Simulation summary

Compound & Symmetry & Functional & Remark & Computed band gap [eV] & experiment \\
\hline
Na2Pr4O2Cl9 & P21/m & DFT-HSE06 & 4f levels left out & 1.29 & - \\
Zr4Al2CN & P-3m1 & DFT-r2SCAN & - & 0.00 & - \\
Rb5InI6 & C2/m & DFT-HSE06 & - & 4.12 & - \\
VSbSe3 & Pnma & DFT-HSE06 & - & 0.79 & - \\
CaSnO3 & C2/c & DFT-HSE06 & - & 4.00 & CaSnO3 (orthorhombic perovskite): band gap = 4.4 eV \\
C6H4N2S4 & P21/c & DFT-HSE06 & - & 2.85 & - \\
FrAsBrF3 & C2/m & DFT-r2SCAN & - & 4.28 & - \\
NaSeO2Br & P21/m & DFT-HSE06 & - & 2.65 & - \\
Dy2V2O7 & Fd-3m & DFT-HSE06 & 4f levels left out & 2.03 & - \\
LiCe(CN2)2 & P21/m & DFT-HSE06 & - & 3.74 & - \\
CsCaPuF6 & Imma & r2SCAN+U & - & 1.97 & - \\
Cu4Au4Al3 & I4/mmm & DFT-r2SCAN & - & 0.00 & - \\
CsCaIrCl6 & P312 & DFT-HSE06 & - & 3.85 & - \\
Ti4MoTe4 & I4/m & DFT-HSE06 & - & 0.07 & - \\
LiAcPd2Ge & I-4m2 & DFT-r2SCAN & - & 0.00 & - \\
TaNi3S4 & P-43m & DFT-HSE06 & - & 1.74 & - \\
Y2Ga3Sn3 & Pmmm & DFT-r2SCAN & - & 0.00 & - \\
AgCoTe2 & R-3m & r2SCAN+rVV10 & - & 0.00 & - \\
BaRh2Ge4S6 & Pbca & DFT-HSE06 & - & 2.06 & - \\
TaTe2 & Fmm2 & DFT-HSE06 & - & 0.21 & TaTe2 (C2/m): band gap = 0 eV (metallic, no gap) \\
Zn2PCl & I-42d & DFT-r2SCAN & - & 2.40 & - \\
FeB2 & Pnma & DFT-HSE06 & - & 1.18 & - \\
Cs2NaRhH6 & P-3m1 & DFT-HSE06 & - & 4.40 & - \\
BaEuAg2As2 & P-3m1 & DFT-HSE06 & - & 0.27 & - \\